First-principles data

Formula & Symmetry & Case & Theory & Remark & Result & measured \\
\hline
Li2 N2 Ti1 & P$\bar{3}$m1 & +1.2% [1$\bar{1}$00] uniaxial strain & LDA+U & - & low-frequency dielectric constant 48.3 & - \\
Ir5 Mn2 Ru1 V4 & I4/mmm & - & HSE06 hybrid DFT & doubtful: it relaxed to a cell whose proportions differ from the given one's by over 8% & density of states N(E) averaged over approximately E$_{F}$ ± 0.4 eV 0.455 states/eV per atom; near-E$_{F}$ spin polarization 85.22 %; largest local spin magnetic moment μ$_{spin}$ 4.245 μB; E$_{mix}$ (ref. V$_{2}$MnRu$_{3}$ and V$_{2}$MnIr$_{3}$, both P4/mmm) -8.042 meV per atom & - \\
Al6N5P & P31m & - & r2SCAN meta-GGA & - & theoretical E$_{gap}$ 3.85 eV & - \\
cotunnite (plumbous chloride) & Pnma & pressurized to 2 GPa & DFT (PBEsol) & - & Hill shear modulus 13.83 GPa; Young's modulus E in the Hill approximation 37.39 GPa; Voigt-Reuss-Hill Poisson ratio ν$_{VRH}$ 0.352; polycrystalline longitudinal sound velocity 3.080 km/s; transverse elastic wave velocity in the polycrystal 1.471 km/s & PbCl2 (orthorhombic, Pnma) at ambient pressure: shear modulus = 10.24 GPa (single crystal, 298 K, isotropic Hill average from single-crystal elastic constants, Brillouin scattering), Poisson's ratio = 0.342 (298 K, Hill average of single-crystal constants, Brillouin scattering elastic constants), longitudinal speed of sound = 2.698 km/s (298 K, isotropic Hill average from single-crystal constants, Brillouin scattering elastic constants), transverse speed of sound = 1.323 km/s (298 K, isotropic Hill average from single-crystal constants, Brillouin scattering elastic constants) \\
calcium metaniobate & C2/m & - & optPBE-vdW & - & cell volume per atom 14.1 Å³ per atom & CaNb2O6 (Pbcn): volume = 12.41 Å³/atom (diffraction) \\
SrGaAs & P3m1 & - & r2SCAN meta-GGA & - & enthalpy of formation -0.85 eV atom⁻¹ & - \\
BaNi2P2 & I4/mmm & - & r2SCAN meta-GGA & - & cell parameter a 3.910 Å; cell parameter along the c axis 12.01 Å; density 5.729 g/cm^3; avg. NN distance r$_{NN}$ 2.459 Å; shortest Ba–neighbor distance in the first coordination shell 3.370 Å; d$_{max}$ from Ba to its first coordination shell 4.078 Å & a = 3.947, c = 11.82 Å \\
K1 Li1 Se1 & P$\bar{6}$m2 & - & PET-MAD-S 1.6+D3(BJ) (machine-learned potential) & - & Hill shear modulus 18.52 GPa; Young's modulus E in the Hill approximation 44.72 GPa; elastic tensor component C$_{11}$ 61.58 GPa; elastic tensor component C$_{12}$ 16.37 GPa; elastic tensor component C$_{13}$ 8.05 GPa; elastic tensor component C$_{33}$ 45.36 GPa & - \\
O2 S1 Se1 Sn1 Sr2 & Cm & (100)-plane biaxial strain: -0.5% & DFT (PBEsol) & - & cell volume per atom 20.2 Å³ per atom & - \\
As6 B7 N1 & R3 & - & DFT (PBEsol) & - & low-frequency dielectric constant 10.4 & - \\
Mg3SSe2 & Immm & - & PET-OMAD-S (machine-learned potential) & - & incompressibility 65 GPa & - \\
TiPtTe4 & P-3m1 & - & r²SCAN+rVV10 & - & theoretical E$_{gap}$ 0.00 eV & - \\
Al1 Zn3 & R$\bar{3}$m & (0001)-plane biaxial strain: +1.5% & HSE06 hybrid DFT & - & density of states N(E) averaged over approximately E$_{F}$ ± 0.2 eV 0.244 states/eV per atom; avg. Fermi velocity v$_{F}$ 15.36 10⁵ m/s & - \\
Lu2TeH4 & R-3m & - & DFT (PBEsol) & - & min. optical phonon freq. at Γ (imag. as negative) 81.66 cm^-1 & - \\
B1 Ga1 P2 & R3m & - & DFT (PBEsol) & - & incompressibility 111 GPa & - \\
Mg1 O3 Zn2 & P$\bar{4}$m2 & - & GW (G0W0@r²SCAN) & - & theoretical E$_{gap}$ 3.07 eV & Mg1 O3 Zn2 (alloy, P63mc): band gap = 3.99 eV (film, optical transmission) \\
C1 N2 Nb1 Ta2 & Ama2 & - & PBEsol+DMFT & - & largest persistent d-electron local moment in the paramagnet 0.081 μB; largest instantaneous d-electron local moment 1.602 μB; quasiparticle mass enhancement factor m*/m$_{b}$ 1.021 & - \\
Ag2 S2 Se2 Si1 Zn1 & Pc & - & DFT-LDA & doubtful: it includes the strain energy of another functional's geometry & E$_{mix}$ (ref. Ag$_{2}$ZnSiS$_{4}$ and Ag$_{2}$ZnSiSe$_{4}$, both Pmn21) 1.936 meV per atom & - \\
Ag2CdSe4 & I41/a & at 6 GPa & r2SCAN meta-GGA & - & cell parameter a 6.323 Å; cell parameter along the c axis 14.67 Å; density 7.291 g/cm^3; avg. NN distance r$_{NN}$ 2.523 Å; shortest Ag–neighbor distance in the first coordination shell 2.580 Å; d$_{max}$ from Ag to its first coordination shell 2.640 Å & - \\
LaRuAs2 & R-3m & - & r2SCAN meta-GGA & - & enthalpy of formation -0.92 eV atom⁻¹ & - \\
Ag1 Al1 Sc1 Y1 & F$\bar{4}$3m & - & HSE06 hybrid DFT & - & enthalpy of formation -0.41 eV atom⁻¹ & - \\
Mg1 Ni2 O3 & C2/m & - & HSE06 hybrid DFT & - & theoretical E$_{gap}$ 4.97 eV & - \\
Bi1 In1 S2 & C2/m & pressurized to 8 GPa & TM & - & theoretical E$_{gap}$ 0.00 eV & - \\
ordered K$_{1.5}$Rb$_{0.5}$LiBi & Pm & - & MACE-MPA-0 (machine-learned potential) & - & transverse elastic wave velocity in the polycrystal 1.388 km/s; Debye characteristic temperature from elastic data 136.5 K & - \\
LaScIn2O6 & R-3 & -1.6% uniaxial strain along [11-20] & DFT (PBEsol) & - & cell volume per atom 14.9 Å³ per atom & - \\
Al2 B1 N1 P2 & Cm & - & r2SCAN meta-GGA & - & enthalpy of formation -0.69 eV atom⁻¹ & - \\
C1 Ga1 Hf1 Ta1 & P$\bar{3}$m1 & - & HSE06 hybrid DFT & - & min. optical phonon freq. at Γ (imag. as negative) 59.55 cm^-1 & - \\
ordered SrS$_{0.5}$Te$_{0.5}$ & R3m & using the Ba$_{2}$STe cell parameters & r2SCAN meta-GGA & - & theoretical E$_{gap}$ 2.16 eV & - \\
Au1 Pd3 & I4/mmm & (100)-plane biaxial strain: -1.5% & r2SCAN meta-GGA & - & min. optical phonon freq. at Γ (imag. as negative) 124.9 cm^-1 & - \\
Ag2 Ba1 Si2 & I4/mmm & (110)-plane biaxial strain: +2% & optB88-vdW & - & cell volume per atom 22.5 Å³ per atom & - \\
Ca1 In1 Se2 & P4/mmm & - & DFT-LDA & without LO-TO splitting & top zone-centre optical mode 206 cm^-1 & - \\
Sc2 Se1 & P$\bar{3}$m1 & - & DFT (PBEsol) & - & enthalpy of formation -1.06 eV atom⁻¹ & - \\